{"formula": "europium iron garnet (Eu₃Fe₅O₁₂)", "xc": "RPBE", "bulk modulus [GPa]": 116, "experiment": "bulk modulus = 155 GPa (garnet, single crystal, 298 K, from single-crystal stiffnesses)"}
{"formula": "rock salt HfN", "xc": "OFR2", "volume [Å³ per atom]": 11, "experiment": "volume = 11.53 Å³/atom (diffraction)"}
{"formula": "CaGa₂O₄", "sg": "Pna2₁", "xc": "r2SCAN0", "volume [Å³ per atom]": 13, "experiment": "volume = 12.69 Å³/atom (diffraction)"}
{"formula": "beryllonite (NaBePO₄)", "xc": "PBE0", "calculated least direct gap [eV]": 8.35}
{"formula": "hcp Sc", "sg": "P6₃/mmc", "xc": "revTPSS", "elastic constant C33 [GPa]": 107, "elastic constant C44 [GPa]": 31.3, "elastic constant C66 [GPa]": 33.1, "experiment": "C33 = 106.9 GPa (α, hcp, 300 K), C44 = 27.7 GPa (single crystal), C66 = 26.8 GPa (hcp, single crystal, 298 K)"}
{"formula": "ScOs2", "sg": "P63/mmc", "xc": "DFT (r2SCAN)", "volume [Å³ per atom]": 17}
{"formula": "tetragonal TlInSe₂", "sg": "I4/mcm", "xc": "r2SCAN+D3", "volume [Å³ per atom]": 28, "experiment": "volume = 27.90 Å³/atom (diffraction)"}
{"formula": "CaTa2O6", "sg": "Pnma", "xc": "HSE06, corrected for spin-orbit coupling", "calculated least direct gap [eV]": 5.09}
{"formula": "Nb5Si3", "sg": "I4/mcm", "xc": "vdW-DF-cx", "lattice constant a [Å]": 6.563, "lattice constant c [Å]": 11.834, "experiment": "a = 6.56 Å (α, Cr5B3 type)"}
{"formula": "perovskite CsCaCl₃", "xc": "DFT-PBEsol", "formation energy [eV per atom]": -2.4}
{"formula": "defect chalcopyrite HgGa₂S₄", "xc": "PBE0", "volume [Å³ per atom]": 23, "experiment": "volume = 22.21 Å³/atom (diffraction)"}
{"formula": "La₂Zr₂O₇", "sg": "Fd3̄m", "xc": "revTPSS", "elastic constant C33 [GPa]": 271, "elastic constant C44 [GPa]": 90.1, "elastic constant C66 [GPa]": 90.1}
{"formula": "YbCl2", "sg": "Pbca", "xc": "hybrid DFT (HSE06)", "calculated least direct gap [eV]": 3.40}
{"formula": "columbite CoNb₂O₆", "xc": "BLYP", "volume [Å³ per atom]": 12, "experiment": "volume = 11.32 Å³/atom (diffraction)"}
{"formula": "NdPO₄", "sg": "P2₁/c", "xc": "revTPSS", "bulk modulus [GPa]": 119, "experiment": "bulk modulus = 127 GPa (polycrystal)"}
{"formula": "Fe₂SiO₄", "sg": "Pnma", "xc": "PBE0", "volume [Å³ per atom]": 11, "experiment": "volume = 10.96 Å³/atom (296 K, diffraction)"}
{"formula": "hcp Mg", "sg": "P6₃/mmc", "xc": "optB88-vdW", "lattice constant a [Å]": 3.173, "lattice constant c [Å]": 5.223, "experiment": "a = 3.2 Å (hcp)"}
{"formula": "rutile ZnF2", "sg": "P42/mnm", "xc": "SCAN", "isotropic shear modulus [GPa]": 43.0, "isotropic Young's modulus [GPa]": 116, "isotropic Poisson's ratio": 0.345, "elastic constant C11 [GPa]": 144, "elastic constant C12 [GPa]": 106, "elastic constant C13 [GPa]": 103, "experiment": "shear modulus = 39.4 GPa, Poisson's ratio = 0.334 (rutile, 296 K, Hill average from single-crystal elastic constants, ultrasonic pulse), C11 = 125.5 GPa, C12 = 91.8 GPa, C13 = 83 GPa"}
{"formula": "terbium iron garnet (Tb₃Fe₅O₁₂)", "xc": "optB88-vdW", "formation energy [eV per atom]": -2.4}
{"formula": "rock-salt EuS", "sg": "Fm-3m", "xc": "B3LYP", "elastic constant C33 [GPa]": 110, "elastic constant C44 [GPa]": 28.5, "elastic constant C66 [GPa]": 28.5, "experiment": "C44 = 27 GPa (ultrasonic velocity)"}
{"formula": "C16 Zr₂Ni", "xc": "optB88-vdW", "lattice constant a [Å]": 6.482, "lattice constant c [Å]": 5.214, "experiment": "a = 6.47, c = 5.24 Å (CuAl2 type, X-ray diffraction)"}
{"formula": "C40 CrSi₂", "xc": "HSEsol", "calculated band gap [eV]": 1.3, "experiment": "band gap = 0.3 eV (approximate value)"}
{"formula": "MgCr₂O₄", "sg": "Cmcm", "xc": "r2SCAN+U", "lattice constant a [Å]": 2.839, "lattice constant b [Å]": 9.535, "lattice constant c [Å]": 9.691, "experiment": "a = 2.851, b = 9.489, c = 9.679 Å (powder, X-ray diffraction, on the paper's own axes)"}
{"formula": "rutile TiO₂", "sg": "P4₂/mnm", "case": "at the r2SCAN geometry", "xc": "DFT-PBEsol", "remark": "on the structure from r²SCAN", "electronic permittivity": 7.92, "experiment": "electronic permittivity = 7.37 (rutile, weighted mean over directions)"}